First-principles data

We ran an estimate of Ce³⁺'s light (PBEsol ΔSCF and a learned potential's force constants, scaled to measurement) on α-Sr3(PO4)2 [R-3m] and found that its estimated energy of Ce³⁺'s 5d-4f emission is 4.32 eV.
We ran GGA-PBE on cubic thallium monosulfide (TlS) [Fm-3m, no. 225] and found that its computed band gap is 0.00 eV. In the lab, TlS (I4/mcm) shows a band gap of 0.96 eV (single crystal, thermal gap from intrinsic conductivity normal to the cleavage plane).
We ran r2SCAN+rVV10 on rhombohedral MgGa2GeO6 [R3, no. 146] and found that its hole mass in the heaviest direction is 2.83 mₑ, its holes' distance to the next band at their edge is 0.24 eV, its electrons' least distance to the next band, among the states near their edge is 3.73 eV and its holes' least distance to the next band, among the states near their edge is 0.06 eV.
When the (10-10) surface plane of hexagonal titanium monoarsenide (TiAs) [P63/mmc, no. 194] is calculated with r²SCAN, the work function is 4.38 eV.
We ran our DFT code (PBEsol) on Si: the Si(001) surface with 1 Ga and 3 H added, structure 86a3ac and found that its energy from the start is 0.09 eV.
When ZnTe:Li ([Li] = 10^17.65 cm⁻³, growth temperature 600 °C, anion share 1) is calculated with HSE (33% exact exchange), the acceptor level is 0.0447 eV.
When Ru4SiP [Pmn21] is calculated with r²SCAN, the formation energy is -0.43 eV/atom.
We ran optB86b-vdW on TlSbF8 [Cmmm] and found that its magnetic moment is 0.00 μB/atom.
We ran VASP (PBE) on OV⁰ in 3C-SiC with cap Ge and side C at (−2, −2, +2)% strain and found that its zero-field splitting D is 1797 MHz, its rhombic splitting E is 521 MHz, its contact coupling a of ¹³C at C1 is 46.0 MHz and its dipolar coupling b of ¹³C at C1 is 29.2 MHz.
When the (112) surface of Sr2Pd2Cd [Immm] is calculated with r²SCAN, the work function is 2.85 eV.
We ran VASP (PBEsol) on InP containing 2×10¹⁶ cadmium atoms/cm³ at a strain of +0.6% (remark: the next with an even envelope) and found that its splitting to the next level is 24.7 meV.
We ran r²SCAN on the (001) surface of RaNi2As2 [I4/mmm] (no spin) and found that its work function is 1.55 eV.
We ran HSE06 momentum matrix elements and transition energies on Ca in Al18Ga18N36 and found that its radiative electron capture coefficient is 0.307 10⁻¹³ cm³/s.
When H-lanthanum orthoborate [P21/m, no. 11] is calculated with r²SCAN, the volume is 12.8 Å³/atom. In experiments on LaBO3 (P21/m), the volume is 12.86 Å³/atom (diffraction).
When chalcopyrite cadmium silicon diarsenide is calculated with HSE, the computed least direct gap is 1.51 eV. In the lab, CdSiAs2 (I-42d) shows a band gap of 1.55 eV (chalcopyrite, at Γ).
We ran r2SCAN+rVV10 on BaUO4 [I41/a] and found that its density is 7.94 g/cm³ and its cohesive energy is 6.51 eV/atom. Experiment gives BaUO4 (orthorhombic, Pbcm) a density of 7.56 g/cm³ (298 K).
When the (102) surface of ThCuP2 [P4/nmm] is calculated with r²SCAN, the adsorption energy of whole NH3 in r2SCAN is -1.08 eV.
We ran r²SCAN on SnSi4O(AsO4)6 [R-3c] and found that its volume is 14.0 Å³/atom.
When the (0 0 1) surface plane of tetragonal Ba3Ga2Al6 [I4/mmm, no. 139] is calculated with GGA-PBE, the work function is 2.08 eV.
We ran r²SCAN on monoclinic lithium platinate (Li2PtO3) [C2/m, no. 12] and found that its density is 7.67 g/cm³, its energy above competing phases is -78 meV/atom and its cohesive energy is 4.39 eV/atom.
When BaAuP [P63/mmc] is calculated with r2SCAN+rVV10, the density is 7.98 g/cm³, the energy above competing phases is -76 meV/atom, the cohesive energy is 4.23 eV/atom and the states at Fermi level is 0.08 per eV per atom.
When the (11-20) surface plane of rhombohedral AuMo6S8 [R-3, no. 148] is calculated with r²SCAN, the work function is 5.42 eV.
When cubic La2RuPt [Pm-3m, no. 221] is calculated with r²SCAN, the volume is 23.4 Å³/atom.
We ran r2SCAN+rVV10 on rock-salt PbTe [Fm-3m] and found that its volume is 34.2 Å³/atom. Experiment gives it a volume of 33.61 Å³/atom (298 K, diffraction).